DFT results

[G0W0 and the Bethe-Salpeter equation, for the lowest exciton, which may be dark or indirect] ZnCs2Ge3S8 [P21/c], structure relaxed with r2SCAN+rVV10 (remark: it relaxed far from the starting structure; estimated for the indirect exciton, with the direct one at 3.49 eV): calculated opt. band gap = 3.40 eV; vs measured: ZnCs2Ge3S8 (phase not stated): band gap = 3.32 eV
[r²SCAN+rVV10 with independent particles and HSE06's gap, where absorption reaches 1 per μm] Mg3Sb2 [P-3m1], on the r2SCAN+rVV10 structure (remark: by direct transitions alone, 1.30 eV above the indirect gap): calculated opt. band gap = 1.93 eV; vs measured: band gap = 0.82 eV (hexagonal)
[G0W0 and the Wannier-Mott model, for the lowest exciton, which may be dark or indirect] PbTlI3 [Cmcm], structure relaxed with r2SCAN+rVV10 (remark: with the binding by the Wannier–Mott model): calculated opt. band gap = 3.27 eV; vs measured: band gap = 2.23 eV (powder, 295 K, diffuse reflectance)
[r²SCAN with independent particles and HSE06's gap, where absorption reaches 1 per μm] SrAl2O4 [P21], on the r2SCAN structure (remark: by direct transitions alone, 0.65 eV above the indirect gap): calculated opt. band gap = 6.60 eV; vs measured: optical gap = 6.5 eV (onset of fundamental absorption in VUV spectra)